Computed values

Compound, Space group, Case, experiment, Theory, Remark, Highest optical phonon frequency at Γ [1/cm]
Pb2HgSn2Te5, P4mm, -, -, PET-MAD-S 1.6 (machine-learned potential), without LO-TO splitting, 125
Mg2SO, #123, "+1% (001) biaxial strain, out-of-plane dimension fixed", -, DFT-PBEsol, without LO-TO splitting, 483
monoclinic HfO2, P21/c, at 9 GPa, HfO2 (P21/c) at ambient pressure: highest zone-centre phonon 773 cm⁻¹ (Raman scattering), DFT-PBEsol, without LO-TO splitting, 781
InGa5Te6, #8, -, -, PET-MAD-S 1.6+D3(BJ) (machine-learned potential), without LO-TO splitting, 286
1T-TiTe2, P-3m1, -2.4% biaxial strain in the (0001) plane, -, vdW-DF2, without LO-TO splitting, 221
IrBiS, #31, -, "IrBiS (P213): highest zone-centre phonon 328.8 cm⁻¹ (single crystal, 295 K, Raman)", PET-MAD-S 1.6 (machine-learned potential), without LO-TO splitting, 329
zinc blende AlAs, #216, -, "highest zone-centre phonon 363 cm⁻¹ (zinc blende, Raman)", DFT-PBE, without LO-TO splitting, 346
BaCaYPO6, #216, -, -, DFT-PBE, without LO-TO splitting, 777
Mg2STe, P3m1, -2.4% biaxial strain in the (11-20) plane, -, DFT-PBE, without LO-TO splitting, 347
Zr2SbN2, #139, under 2 GPa, -, DFT (LDA), without LO-TO splitting, 724
HgCd3S3Se, P3m1, on the lattice of HgZn3S3Se, -, DFT-PBE, without LO-TO splitting, 359
SiGe, P21/m, -1.2% biaxial strain in the (001) plane, "Si0.5Ge0.5 (diamond-type random alloy, Fd-3m): highest zone-centre phonon 490 cm⁻¹ (film, 300 K, Raman scattering)", Tersoff (force field), without LO-TO splitting, 525